[DFT (r2SCAN)] rhombohedral La₉Ni₂As₈ in R-3m, No. 166: mean atomic volume = 28.0 Å^3/atom
[hybrid DFT (HSE06)] UO3 in Pm-3m: magnetization M = 0.00 μB/atom
[DFT (r2SCAN)] orthorhombic Rb₃ScP₂ in Ibam, No. 72: mean atomic volume = 34.9 Å^3/atom
[DFT (r2SCAN)] trigonal KSc₂SbSe₂ in P-3m1, No. 164: magnetization M = 0.00 μB/atom
[r2SCAN+rVV10] hexagonal LiBaBi in P-62m, No. 189: magnetization M = 0.00 μB/atom
[DFT (r2SCAN)] BaIr2Ga2 in I4/mmm: D_calc = 10.68 g/cm3, cohesive energy E_c = 4.97 eV/atom, density of states at the Fermi energy = 0.22 per eV per atom
[r2SCAN+U] trigonal LiNiAlO₃ in P3₁12, No. 151: D_calc = 4.71 g/cm3, energy relative to competing phases = 53 meV atom⁻¹
[DFT (r2SCAN)] rock-salt RbI in Fm-3m: optical dielectric constant calculated with r2SCAN = 2.70; vs lab value: electronic permittivity 2.63 (NaCl structure, square of refractive index)
[r2SCAN+U] rhombohedral Ca₄FeO₅ in R-3m, No. 166: mean atomic volume = 12.9 Å^3/atom
[r2SCAN+rVV10] Ruddlesden–Popper Cs₂PbBr₄: magnetization M = 0.00 μB/atom
[DFT (r2SCAN)] tetragonal BaSr₃Nb₂Mo₂O₁₂ in P4/n, No. 85: highest magnetic moment on any atom = 1.35 μ_B, magnetisation μ_0M = 0.00 T, abs(P(E_F)) = 0.0 %, energetic preference for ferromagnetism over the lowest-lying alternative ordering = -178 meV per magnetic atom
[PBEsol+DMFT at 600 K] rhombohedral CsCu₃CdF₁₂ in R-3m, No. 166, double counting: following, kelvin: 600: share of the density of states projected onto magnetic ions at the poorer gap edge in dynamical mean-field theory (0 if there is no gap or a wide band sets it) = 27 %
[DFT (r2SCAN)] cubic scandium dodecaboride in Fm-3m, No. 225: ΔE_f = -0.23 eV/atom
[DFT (r2SCAN)] monoclinic potassium dithioferrate in C2, No. 5: highest magnetic moment on any atom = 3.44 μ_B, magnetisation μ_0M = 0.00 T, energetic preference for ferromagnetism over the lowest-lying alternative ordering = -409.4 meV per magnetic atom; vs lab value: KFeS2 (phase not stated): ordered moment 2.43 μB (single crystal, for Fe, 4.2 K, neutron diffraction)
[r2SCAN+rVV10] TlPbCuO2 in P-1: bulk elastic modulus = 26 GPa
[DFT (r2SCAN)] rhombohedral magnesium sulfide in R3m, No. 160: shear modulus = 26.3 GPa, Young's modulus = 70 GPa
[DFT (r2SCAN)] hexagonal KAgSe in P6₃/mmc, No. 194: D_calc = 4.58 g/cm3, energy relative to competing phases = -18 meV atom⁻¹, cohesive energy E_c = 2.90 eV/atom; vs lab value: KAgSe (PbFCl type, P4/nmm): density 4.84 g/cm³ (X-ray density, X-ray diffraction)
[r2SCAN+U] monoclinic Fe₃Al₂Si₃O₁₂ in Cc, No. 9 (remark: the magnetic order is undecided): magnetization M = 0.00 μB/atom
[DFT (PBE)] δ′-Ti2N in I41/amd: mean atomic volume = 12.7 Å^3/atom; vs lab value: volume 12.58 Å³/atom (diffraction)
[r2SCAN+U] monoclinic Cr₂V₃F₁₂ in P2, No. 3: magnetization M = 0.00 μB/atom
[DFT (r2SCAN)] tetragonal iron palladium in I4₁/amd, No. 141: computed bandgap energy = 0.00 eV
[r2SCAN+U] scheelite-type sodium gadolinium tungstate in I-4, No. 82 (remark: the magnetic order is undecided): highest magnetic moment on any atom = 6.90 μ_B, magnetisation μ_0M = 0.53 T, energetic preference for ferromagnetism over the lowest-lying alternative ordering = 0.0 meV per magnetic atom
[hybrid DFT (HSE06)] TlCrS2 in R-3m: computed bandgap energy = 0.25 eV
[r2SCAN+rVV10] monoclinic Be₂H(NH₂)Br₂ in C2, No. 5: mean atomic volume = 14.2 Å^3/atom
[DFT (r2SCAN)] Na12BaSr4 in P-6m2: magnetization M = 0.00 μB/atom
[hybrid DFT (HSE06)] monoclinic thallium tetrafluoroaluminate in C2/c, No. 15: computed bandgap energy = 5.50 eV
[DFT (PBE)] C15 ZrW₂: shear modulus = 87 GPa, Young's modulus = 229 GPa
[DFT (r2SCAN)] tetragonal ZnOs₂O₆ in P4₂/mnm, No. 136: highest magnetic moment on any atom = 1.02 μ_B, magnetisation μ_0M = 0.00 T, energetic preference for ferromagnetism over the lowest-lying alternative ordering = -93 meV per magnetic atom
[r2SCAN+rVV10 fit to orders, Monte Carlo] cubic K₂NiOsO₆ in Fm-3m, No. 225, transition: Néel: Néel point from a spin-model fit to magnetic orders = 121 K
[r2SCAN+rVV10] hexagonal La₂CuGa₃ in P6/mmm, No. 191: mean atomic volume = 22.9 Å^3/atom
[r2SCAN+U] monoclinic Cs₂RbMnO₄ in P2₁/m, No. 11 (remark: the magnetic order is undecided): magnetization M = 0.00 μB/atom
[r2SCAN+rVV10] CsSbBr6 in R-3m: ΔE_f = -0.90 eV/atom